DFT results

We ran v2-sregTM on a sheet of ScInSnF6 in P3 (1 layer) and found that its calculated smallest direct gap is 4.210 eV.

When the GeSi$_{6}$C(11$\bar{2}$0) surface in R3m, #160 (t$_{film}$ = 3.7 Å) is calculated with LDA, the calculated smallest direct gap is 0.799 eV.

We ran HSEsol on Cd$_{5}$S$_{2}$Se$_{3}$ in I$\bar{4}$m2, #119 and found that its calculated smallest direct gap is 1.517 eV.

We ran HSEsol on the (11-20) surface of UBi2O6 in P-3m1 (5.8 Å film) and found that its calculated smallest direct gap is 3.580 eV.

When the (100) surface of Cd4AsSe2I in I-42m (15.6 Å film) is calculated with PBEsol, the calculated smallest direct gap is 0.872 eV.

When WMoSe$_{2}$Te$_{2}$ in C2/m, #12 is calculated with HSE06+D3, the calculated smallest direct gap is 1.565 eV.

We ran HSE06 on a (100) slab of Sn$_{2}$HgS$_{3}$ (tin mercury sulfide) in I4/mmm, #139 (t$_{film}$ = 3.9 Å) and found that its calculated smallest direct gap is 2.315 eV.

We ran r2SCAN on the (100) surface of BaNb2O6 in Pbam (6.1 Å film) and found that its calculated smallest direct gap is 3.496 eV. As measured, bulk BaNb2O6 (C2221) has a band gap of 3.77 eV (powder, diffuse reflectance).

When the Ba$_{2}$CdB$_{2}$O$_{6}$(100) surface in C2/m, #12 (t$_{film}$ = 4.2 Å) is calculated with mBEEF, the calculated smallest direct gap is 2.521 eV.

When the Cd$_{2}$Hg$_{2}$STe$_{3}$(11$\bar{2}$0) surface in R3m, #160 (t$_{film}$ = 4.5 Å) is calculated with PBEsol, the calculated smallest direct gap is 1.560 eV.

We ran HSE06 on the Ga$_{2}$AlAsTe$_{3}$(010) surface in Cm, #8 (t$_{film}$ = 10.2 Å) and found that its calculated smallest direct gap is 1.408 eV.

When the (100) surface of FrNa2SbS4 in I-42m (7.3 Å film) is calculated with PBEsol, the calculated smallest direct gap is 2.272 eV.

When the MgZn$_{2}$S$_{2}$Se(100) surface in Imm2, #44 (t$_{film}$ = 7.8 Å) is calculated with HSE06, the calculated smallest direct gap is 3.454 eV.

When the In$_{4}$GeS$_{3}$(100) surface in Pmmn, #59 (t$_{film}$ = 5.5 Å) is calculated with r2SCAN+SOC, the calculated smallest direct gap is 0.931 eV.

We ran HSE06 on TlZnCl$_{3}$ (thallium zinc chloride) in C2/m, #12 and found that its calculated smallest direct gap is 5.235 eV.

We ran r2SCAN on a free-standing 2D crystal of Hf$_{2}$ZrS$_{3}$Se$_{3}$ in P31m, #157 (3L) and found that its calculated smallest direct gap is 1.694 eV.

We ran TASK on the orthorhombic TlO$_{4}$Cl(001) surface (t$_{film}$ = 7.5 Å) and found that its calculated smallest direct gap is 7.057 eV.

When a (110) slab of Fr$_{2}$Pd$_{3}$Te$_{4}$ (francium palladium telluride) in Fmmm, #69 (t$_{film}$ = 6.0 Å) is calculated with PBEsol (remark: doubtful: the gap is so narrow that the bands may be crossed or inverted), the calculated smallest direct gap is 0.238 eV.

We ran HSE06+D3(BJ) on Sn$_{2}$S$_{2}$SeTe in Pm, #6 and found that its calculated smallest direct gap is 0.599 eV.

When calcium silicon nitride in I$\bar{4}$2d, #122 is calculated with HSE06, the calculated smallest direct gap is 5.552 eV and the hole mass (harmonic mean over directions) is 1.220 m_e. In the lab, CaSiN2 (orthorhombic, Pbca) shows an optical gap of 4.16 eV (powder, diffuse reflection spectrum).

When the CdAl$_{4}$As$_{4}$Se(11$\bar{2}$0) surface in R3m, #160 (t$_{film}$ = 8.1 Å) is calculated with LDA, the calculated smallest direct gap is 1.502 eV.

We ran LDA on a sheet of As2O3 in P21 (1 layer) and found that its calculated smallest direct gap is 3.815 eV. As measured, bulk As2O3 (monoclinic, P21/c) has a band gap of 4.0 eV.

We ran r2SCAN on the Sc$_{2}$PBi(11$\bar{2}$0) surface in P6$_{3}$/mmc, #194 (t$_{film}$ = 5.7 Å) (remark: doubtful: the gap is so narrow that the bands may be crossed or inverted) and found that its calculated smallest direct gap is 0.080 eV.

We ran HSE06 on a (11-20)-oriented surface of RbK5P2 in P3m1 (11.3 Å film) and found that its calculated smallest direct gap is 0.461 eV.